DFT results

1. tetragonal BiZrMg in P4/nmm, #129: PET-OMat-S (machine-learned potential) elastic tensor component C44 12.66 GPa, Poisson's ratio from the Hill-averaged bulk and shear moduli 0.367, longitudinal wave speed c_L in a polycrystal 3.580 km s⁻¹, S-wave velocity of the polycrystalline material 1.643 km s⁻¹, θ_D^el 188.3 K
2. cubic Ta₂Mg₂O₇ in Fd3̄m, #227: vdW-DF2 elastic tensor component C44 77.10 GPa, Poisson's ratio from the Hill-averaged bulk and shear moduli 0.240, longitudinal wave speed c_L in a polycrystal 6.306 km s⁻¹, S-wave velocity of the polycrystalline material 3.690 km s⁻¹, θ_D^el 520.9 K
3. tetragonal PdB in I4₁/amd, #141: MACE-MPA-0 (machine-learned potential) (remark: doubtful: the cell is unstable against strain in DFT) elastic tensor component C44 80.93 GPa, Poisson's ratio from the Hill-averaged bulk and shear moduli 0.387
4. tetragonal Sc₂GeO₂ in I4/mmm, #139: MACE-MPA-0 (machine-learned potential) elastic tensor component C44 8.69 GPa, Poisson's ratio from the Hill-averaged bulk and shear moduli 0.297
5. tetragonal Sn₂LaKO₆ in P4/mmm, #123: MACE-MPA-0 (machine-learned potential) elastic tensor component C44 72.86 GPa, Poisson's ratio from the Hill-averaged bulk and shear moduli 0.266, longitudinal wave speed c_L in a polycrystal 6.464 km s⁻¹, S-wave velocity of the polycrystalline material 3.652 km s⁻¹, θ_D^el 504.0 K
6. KUF6 in R-3: SevenNet-0 (machine-learned potential) elastic tensor component C44 2.98 GPa, Poisson's ratio from the Hill-averaged bulk and shear moduli 0.392, longitudinal wave speed c_L in a polycrystal 2.041 km s⁻¹, S-wave velocity of the polycrystalline material 0.861 km s⁻¹, θ_D^el 110.7 K
7. tetragonal GaCr₂Ta in P4/mmm, #123: PET-OMat-S (machine-learned potential) elastic tensor component C44 108.4 GPa, Poisson's ratio from the Hill-averaged bulk and shear moduli 0.256, longitudinal wave speed c_L in a polycrystal 4.982 km s⁻¹, S-wave velocity of the polycrystalline material 2.855 km s⁻¹, θ_D^el 389.2 K
8. tetragonal Al₂InVSr₂S₈ in P4̄2m, #111: PET-OMat-S (machine-learned potential) elastic tensor component C44 11.03 GPa, Poisson's ratio from the Hill-averaged bulk and shear moduli 0.290, longitudinal wave speed c_L in a polycrystal 4.129 km s⁻¹, S-wave velocity of the polycrystalline material 2.246 km s⁻¹, θ_D^el 253.9 K
9. tetragonal ordered Sn₀.₅Ge₀.₅Se in P4/mmm, #123: GGA-PBEsol elastic tensor component C44 23.02 GPa, Poisson's ratio from the Hill-averaged bulk and shear moduli 0.236, longitudinal wave speed c_L in a polycrystal 4.296 km s⁻¹, S-wave velocity of the polycrystalline material 2.526 km s⁻¹, θ_D^el 289.0 K
10. tetragonal RhMnCaP₂ in I4̄m2, #119: MACE-MPA-0 (machine-learned potential) elastic tensor component C44 58.20 GPa, Poisson's ratio from the Hill-averaged bulk and shear moduli 0.215, longitudinal wave speed c_L in a polycrystal 5.515 km s⁻¹, S-wave velocity of the polycrystalline material 3.324 km s⁻¹, θ_D^el 437.6 K
11. tetragonal GaBSi₄Sb₂ in I4̄, #82: PET-MAD-S 1.6 (machine-learned potential) elastic tensor component C44 65.27 GPa, Poisson's ratio from the Hill-averaged bulk and shear moduli 0.240, calculated Vickers hardness (empirical relation) 7.628 GPa, longitudinal wave speed c_L in a polycrystal 5.880 km s⁻¹, S-wave velocity of the polycrystalline material 3.439 km s⁻¹, θ_D^el 410.2 K
12. tetragonal PdUAs₂ in P4/nmm, #129: r2SCAN meta-GGA (remark: doubtful) elastic tensor component C44 56.41 GPa, Poisson's ratio from the Hill-averaged bulk and shear moduli 0.320, longitudinal wave speed c_L in a polycrystal 3.958 km s⁻¹, S-wave velocity of the polycrystalline material 2.035 km s⁻¹, θ_D^el 252.8 K
13. trigonal Hg₅MgSeTe₅ in P3m1, #156: PET-OMat-S (machine-learned potential) elastic tensor component C44 12.32 GPa, Poisson's ratio from the Hill-averaged bulk and shear moduli 0.307, longitudinal wave speed c_L in a polycrystal 2.748 km s⁻¹, S-wave velocity of the polycrystalline material 1.449 km s⁻¹, θ_D^el 147.1 K
14. trigonal Sn₂Cu₂YCa in P3̄m1, #164: PET-MAD-S 1.6 (machine-learned potential) elastic tensor component C44 36.47 GPa, Poisson's ratio from the Hill-averaged bulk and shear moduli 0.228, longitudinal wave speed c_L in a polycrystal 4.158 km s⁻¹, S-wave velocity of the polycrystalline material 2.468 km s⁻¹, θ_D^el 287.9 K
15. ScPdLiAl in I-4m2: HSE06 hybrid DFT elastic tensor component C44 60.65 GPa, Poisson's ratio from the Hill-averaged bulk and shear moduli 0.288, longitudinal wave speed c_L in a polycrystal 5.745 km s⁻¹, S-wave velocity of the polycrystalline material 3.134 km s⁻¹, θ_D^el 412.9 K
16. rhombohedral WNb₂Hf₂C₅ in R3m, #160: MACE-MPA-0 (machine-learned potential) elastic tensor component C44 213.6 GPa, Poisson's ratio from the Hill-averaged bulk and shear moduli 0.260, longitudinal wave speed c_L in a polycrystal 7.110 km s⁻¹, S-wave velocity of the polycrystalline material 4.047 km s⁻¹, θ_D^el 591.5 K
17. tetragonal ordered Cu₂Te₀.₅Se₂.₅ in I4/m, #87: MACE-MPA-0 (machine-learned potential) elastic tensor component C44 21.03 GPa, Poisson's ratio from the Hill-averaged bulk and shear moduli 0.341, longitudinal wave speed c_L in a polycrystal 4.059 km s⁻¹, S-wave velocity of the polycrystalline material 1.994 km s⁻¹, θ_D^el 249.9 K
18. Co4MnVS8 in R3m: PET-OMat-S (machine-learned potential) elastic tensor component C44 41.72 GPa, Poisson's ratio from the Hill-averaged bulk and shear moduli 0.289, longitudinal wave speed c_L in a polycrystal 5.742 km s⁻¹, S-wave velocity of the polycrystalline material 3.130 km s⁻¹, θ_D^el 421.7 K
19. hexagonal CrGe₂ in P6₂22, #180: PET-OMat-S (machine-learned potential) elastic tensor component C44 85.04 GPa, Poisson's ratio from the Hill-averaged bulk and shear moduli 0.301, longitudinal wave speed c_L in a polycrystal 5.963 km s⁻¹, S-wave velocity of the polycrystalline material 3.180 km s⁻¹, θ_D^el 437.4 K
20. tetragonal Cd₂Zn₂SSe₃ in P4̄2₁m, #113: SevenNet-0+D3(BJ) (machine-learned potential) elastic tensor component C44 19.75 GPa, Poisson's ratio from the Hill-averaged bulk and shear moduli 0.382, longitudinal wave speed c_L in a polycrystal 3.888 km s⁻¹, S-wave velocity of the polycrystalline material 1.697 km s⁻¹, θ_D^el 195.9 K
21. rhombohedral TiBi₂CaO₆ in R3, #146: SevenNet-l3i5 (machine-learned potential) elastic tensor component C44 29.63 GPa, Poisson's ratio from the Hill-averaged bulk and shear moduli 0.325, longitudinal wave speed c_L in a polycrystal 4.176 km s⁻¹, S-wave velocity of the polycrystalline material 2.126 km s⁻¹, θ_D^el 290.5 K
22. hexagonal PtTiSi in P6̄2m, #189: r2SCAN meta-GGA elastic tensor component C44 106.8 GPa, Poisson's ratio from the Hill-averaged bulk and shear moduli 0.288, longitudinal wave speed c_L in a polycrystal 5.771 km s⁻¹, S-wave velocity of the polycrystalline material 3.150 km s⁻¹, θ_D^el 425.7 K
23. trigonal WMnPbO₆ in P312, #149: GGA-PBEsol elastic tensor component C44 41.96 GPa, maximum spin magnetic moment on a single atom 2.692 μ_B, Poisson's ratio from the Hill-averaged bulk and shear moduli 0.308, longitudinal wave speed c_L in a polycrystal 4.749 km s⁻¹, S-wave velocity of the polycrystalline material 2.503 km s⁻¹, θ_D^el 352.5 K
24. tetragonal AlZn₂Hf₅ in I4/mmm, #139, cell parameters taken from Ti₅Zn₂Al: PET-MAD-S 1.6 (machine-learned potential) elastic tensor component C44 118.5 GPa, Poisson's ratio from the Hill-averaged bulk and shear moduli 0.326, longitudinal wave speed c_L in a polycrystal 4.685 km s⁻¹, S-wave velocity of the polycrystalline material 2.379 km s⁻¹, θ_D^el 315.4 K
25. rhombohedral Al₂Co₅V in R3̄m, #166: MACE-MPA-0 (machine-learned potential) elastic tensor component C44 59.32 GPa, Poisson's ratio from the Hill-averaged bulk and shear moduli 0.352, longitudinal wave speed c_L in a polycrystal 6.454 km s⁻¹, S-wave velocity of the polycrystalline material 3.081 km s⁻¹, θ_D^el 455.4 K
26. Mg7Ga in P-6m2, on the lattice of Mg7Sn: MACE-MPA-0 (machine-learned potential) elastic tensor component C44 13.35 GPa, Poisson's ratio from the Hill-averaged bulk and shear moduli 0.293, longitudinal wave speed c_L in a polycrystal 4.804 km s⁻¹, S-wave velocity of the polycrystalline material 2.601 km s⁻¹, θ_D^el 304.1 K
27. rhombohedral PdCoN₃ in R3c, #161: PET-OMAD-S (machine-learned potential) elastic tensor component C44 126.7 GPa, Poisson's ratio from the Hill-averaged bulk and shear moduli 0.301, longitudinal wave speed c_L in a polycrystal 7.375 km s⁻¹, S-wave velocity of the polycrystalline material 3.938 km s⁻¹, θ_D^el 622.0 K
28. Cd2Zn3Se3Te2 in R3m: Stillinger-Weber (force field) elastic tensor component C44 22.98 GPa, Poisson's ratio from the Hill-averaged bulk and shear moduli 0.307, longitudinal wave speed c_L in a polycrystal 4.082 km s⁻¹, S-wave velocity of the polycrystalline material 2.152 km s⁻¹, θ_D^el 239.4 K
29. tetragonal InZn₂Sc₃ in P4/mmm, #123: PET-OMat-S (machine-learned potential) elastic tensor component C44 64.46 GPa, Poisson's ratio from the Hill-averaged bulk and shear moduli 0.275, longitudinal wave speed c_L in a polycrystal 4.810 km s⁻¹, S-wave velocity of the polycrystalline material 2.679 km s⁻¹, θ_D^el 326.8 K
30. carbon dioxide phase I: r2SCAN+D3(BJ) elastic tensor component C44 7.07 GPa, Poisson's ratio from the Hill-averaged bulk and shear moduli 0.284; vs observed: Poisson's ratio = 0.26 (80 K)
31. rhombohedral CdCr₂C in R3m, #160, cell parameters taken from Cr₂AlC: MACE-MPA-0 (machine-learned potential) elastic tensor component C44 115.6 GPa, Poisson's ratio from the Hill-averaged bulk and shear moduli 0.340, longitudinal wave speed c_L in a polycrystal 7.297 km s⁻¹, S-wave velocity of the polycrystalline material 3.591 km s⁻¹, θ_D^el 538.7 K
32. rhombohedral Zn₂Hg₂CdSe₅ in R3m, #160, cell parameters taken from CdHg₂Zn₂S₅: Stillinger-Weber (force field) elastic tensor component C44 27.19 GPa, Poisson's ratio from the Hill-averaged bulk and shear moduli 0.365, longitudinal wave speed c_L in a polycrystal 3.977 km s⁻¹, S-wave velocity of the polycrystalline material 1.832 km s⁻¹, θ_D^el 216.7 K